Fe3CoMn2 (space group C2/m, no. 12), -1.6% biaxial strain in the (001) plane by HSE06 hybrid DFT => computed E_gap 0.00 eV
Y3Sc3Ta2O14 (space group C2, no. 5) by DFT-LDA => computed E_gap 3.43 eV
BaCu3InS4 (space group Ama2, no. 40) by rSCAN => computed E_gap 1.14 eV [measured: band gap = 2.02 eV (UV-vis diffuse reflectance)]
Sr3Mg2Ag2Bi4 (space group P-3m1, no. 164), -1.2% biaxial strain in the (0001) plane by vdW-DF2 => computed E_gap 0.00 eV